With r2SCAN+rVV10, we obtain for Rb$_{2}$Ca(CO$_{3}$)$_{2}$ (space group R$\bar{3}$m) a calculated E$_{g}$ of 5.27 eV.
Calculations on MgCd$_{2}$ZnSe$_{4}$ (space group I$\bar{4}$) with HSE06 yield a calculated E$_{g}$ of 2.18 eV.
With HSE06, we obtain for TiW$_{2}$O$_{8}$ (space group P$\bar{3}$m1) a calculated E$_{g}$ of 3.89 eV.
Calculations on BaMo$_{3}$O$_{10}$ (barium trimolybdate) (space group P2$_{1}$/c) with an optimally tuned hybrid with spin-orbit coupling yield a calculated E$_{g}$ of 4.24 eV.
Calculations on β-CsBiS$_{2}$ (space group P2$_{1}$/c) with r2SCAN+rVV10 yield a calculated E$_{g}$ of 1.94 eV. Experimentally, it has a band gap of 1.43 eV (β, CsSbS2 type).
Calculations on Pb$_{7}$CuZr$_{8}$O$_{24}$ (space group P1) with B3LYP yield a calculated E$_{g}$ of 3.58 eV.
With HSE06, we obtain for Ruddlesden–Popper NaSmTiO$_{4}$ (space group P4/nmm) (remark: 4f levels left out) a calculated E$_{g}$ of 4.28 eV.
With HSE06, we obtain for Ag2Al2TeS3 (space group C2) a calculated E$_{g}$ of 2.60 eV.
With HSE06, we obtain for NdTeSe$_{2}$ (space group Cmcm) (remark: 4f levels left out) a calculated E$_{g}$ of 0.00 eV.
Calculations on RbDyHgTe$_{3}$ (space group Cmcm) with r2SCAN (remark: 4f levels left out) yield a calculated E$_{g}$ of 1.26 eV.
With HSE06, we obtain for SrZrO$_{3}$ (strontium zirconium oxide) (space group R3m) a calculated E$_{g}$ of 4.98 eV.
Calculations on In2SnSe4 (space group Fddd) with r2SCAN+rVV10 yield a calculated E$_{g}$ of 1.42 eV.
Calculations on Lu$_{8}$FeGe$_{3}$O$_{20}$ (space group P1) with r2SCAN yield a calculated E$_{g}$ of 1.03 eV.
Calculations on AgZnGaS$_{3}$ (space group Cm) with HSE06 yield a calculated E$_{g}$ of 1.93 eV.
With HSE06+D3, we obtain for TlIn$_{7}$Sb$_{24}$S$_{48}$ (space group Cm) a calculated E$_{g}$ of 1.89 eV.
Calculations on LuSc$_{15}$In$_{32}$O$_{72}$ (space group P3) with HSE06 yield a calculated E$_{g}$ of 3.98 eV.
Calculations on LiAuS (space group Fddd) with DD-r2SCANH with spin-orbit coupling yield a calculated E$_{g}$ of 2.15 eV.
Calculations on CdI2-type iridium ditelluride with r2SCAN+rVV10 yield a calculated E$_{g}$ of 0.00 eV. Experimentally, IrTe2 (C2/m) has a band gap of 0 eV (a metal, no gap).
With HSE06, we obtain for SrPbBr2F2 (space group P4mm) a calculated E$_{g}$ of 4.31 eV.
With HSE06, we obtain for NaPrF4 (space group P1) (remark: 4f levels left out) a calculated E$_{g}$ of 9.57 eV.
With HSE06, we obtain for Sc7Cu2Te2 (space group Imm2) a calculated E$_{g}$ of 0.00 eV.
With DD-RSH-CAM with spin-orbit coupling, we obtain for K$_{2}$Sn$_{2}$S$_{3}$ (space group I2$_{1}$3) a calculated E$_{g}$ of 1.74 eV.
With HSE06, we obtain for Bi$_{4}$MnFe$_{3}$O$_{12}$ (space group P1) a calculated E$_{g}$ of 2.61 eV.
Calculations on Sn$_{2}$Te$_{3}$ (space group Pnma) with r2SCAN+rVV10 yield a calculated E$_{g}$ of 0.00 eV.